Calculated properties

compound, space group, system, functional, remark, result, experiment
In2RuFeSc2, No. 38, -, BEEF-vdW, doubtful: it includes the strain energy of another functional's geometry, enthalpy of mixing ΔH_mix from the I4mm end members ScRuIn and ScFeIn 17.03 meV/atom, -
Al4InP5, No. 8, -, DFT-HSE06, -, computed band-gap energy 2.2 eV, -
InAl4CuO8, No. 160, -, DFT-PBEsol, without LO-TO splitting, ω_max(Γ) 728 cm^-1, -
SnGeO2, No. 129, uniaxial [100] strain of +2%, r²SCAN+rVV10, -, energy relative to the unstrained structure 0.256 meV/atom; σ_uniaxial (tensile > 0) 0.273 GPa, -
columbium carbide, No. 187, -, DFT-HSE06, -, formation energy -0.2 eV per atom, "NbC (Fm-3m): formation enthalpy = -141 kJ/mol, or -0.731 eV per atom"
HgPb2S3, No. 63, -, DFT-r2SCAN, doubtful: the gap is so narrow that the bands may be inverted, electron band mass 0.97 m_e, -
Mg2SbN, R-3m, -, DFT-HSE06, -, bulk elastic modulus 82 GPa, -
HfCaNa2Te4, No. 10, "-2.4% (001) biaxial strain, out-of-plane dimension fixed", DFT-HSE06, -, lowest ω_opt(Γ) (< 0 if imaginary) 49.75 cm^-1, -
Cr2W, No. 227, -, DFT-r2SCAN, without LO-TO splitting, ω_max(Γ) 437 cm^-1, -
Ti3Ta2CN4, No. 187, -, DFT-r2SCAN, doubtful, mean atomic volume 10 Å³ per atom, -
BaSbO3, C2/m, on the lattice of BaBiO3, DFT-r2SCAN, -, lowest ω_opt(Γ) (< 0 if imaginary) -67.55 cm^-1, -
In4S4TeSe, No. 44, -, DFT-r2SCAN, -, a 7.428 Å; lattice parameter b 7.600 Å; c-axis length 11.25 Å; mass per unit volume 4.154 g/cm³; mean NN distance 2.511 Å; shortest Se nearest-neighbour distance 2.535 Å, -